- AgCd2GaSe4 (Cm): G0W0@r2SCAN (with r2SCAN's spin-orbit coupling added) calculated direct QP gap (G₀W₀+SOC) 0.49 eV, calculated minimum direct gap minus fundamental gap from G0W0 with spin-orbit coupling 0.00 eV
- LaCrO3 (Pnma): r²SCAN volume per atom 11.7 Å³ per atom [lab value: volume 11.77 Å³/atom (diffraction)]
- HfMoTc (Cmcm): r2SCAN+rVV10 photon-energy span of the hyperbolic band 0.00 eV, chroma C* 3, lightness L* 83, a* value 1, colour coordinate b* 3, minimum plasma energy over polarizations 3.58 eV
- K2PdS2 (Immm): r2SCAN+rVV10 ΔEf -1.09 eV/atom